With PBEsol, we obtain for V2TiSiC4 (space group P3m1, #156) an atomic volume of 11.3 Å^3/atom. With HISS+SOC, we obtain for CaMg3Au4 (space group P4/mmm) an atomic volume of 19.2 Å^3/atom. With LAK, we obtain for IrCu (space group P4/nmm, #129) an atomic volume of 13.5 Å^3/atom. Calculations on ZrS (space group P4/nmm, #129) (+2% biaxial strain in the (001) plane) with HSE03 yield an atomic volume of 18.0 Å^3/atom. In experiments on unstrained ZrS (P4/nmm), the volume is 19.88 Å³/atom (diffraction). Calculations on SeO2 (space group P212121, #19) with r2SCAN yield an atomic volume of 14.9 Å^3/atom. Experimentally, SeO2 (P42/mbc) has a volume of 14.65 Å³/atom (173 K, diffraction). Calculations on ZrMoCo4 (space group F-43m, #216) with SevenNet-l3i5 (machine-learned potential) yield an atomic volume of 12.9 Å^3/atom. Calculations on CdGa2O4 (space group P-42m, #111) (+1.2% biaxial strain in the (001) plane) with SevenNet-0 (machine-learned potential) yield an atomic volume of 14.8 Å^3/atom. With r2SCAN, we obtain for ScWV4 (space group F-43m, #216) an atomic volume of 15.0 Å^3/atom. Calculations on Ag2CdSiSe3Te (space group Cm, #8) with PBEsol yield an atomic volume of 26.2 Å^3/atom. With r2SCAN+D3(BJ), we obtain for Pd2GaAl2 (space group P-3m1, #164) an atomic volume of 15.7 Å^3/atom. With r2SCAN, we obtain for La2CaTiO6 (space group R-3, #148) an atomic volume of 13.7 Å^3/atom. Calculations on ordered InP0.25As0.75 (space group P-4m2, #115) with PBEsol yield an atomic volume of 27.5 Å^3/atom. With PET-OMat-S (machine-learned potential), we obtain for TiCoPtAl (space group F222, #22) an atomic volume of 13.9 Å^3/atom. Calculations on barium monoferrite (BaFe2S4) (space group I4/m) with HSE06 yield an atomic volume of 24.1 Å^3/atom. With PET-MAD-S 1.6 (machine-learned potential), we obtain for RuRh3 (space group Pmmm, #47) an atomic volume of 13.6 Å^3/atom. Calculations on GaAl2As3 (space group I-4m2, #119) (-2.4% biaxial strain in the (110) plane) with r2SCAN yield an atomic volume of 22.2 Å^3/atom. Calculations on TaCo2Al (space group Fm-3m) (-2.25% biaxial strain in the (001) plane) with HSE06 yield an atomic volume of 12.8 Å^3/atom. Calculations on LiRh2Si (space group Fm-3m, #225) with PBEsol yield an atomic volume of 11.7 Å^3/atom. With PBEsol, we obtain for CsYS2 (space group R-3m, #166) an atomic volume of 27.9 Å^3/atom. Calculations on SiGe (space group P-4m2) with LDA yield an atomic volume of 20.9 Å^3/atom. With MS0, we obtain for ZrWV2 (space group Fm-3m) an atomic volume of 15.8 Å^3/atom. With HSEsol, we obtain for LaYPtRh (space group Amm2, #38) an atomic volume of 22.2 Å^3/atom. With r2SCAN, we obtain for YRhTe (space group F-43m, #216) an atomic volume of 22.9 Å^3/atom. Calculations on C49 HfSi2 (space group Cmcm, #63) with LDA yield an atomic volume of 15.5 Å^3/atom. Measurements on it find a volume of 16.23 Å³/atom (diffraction).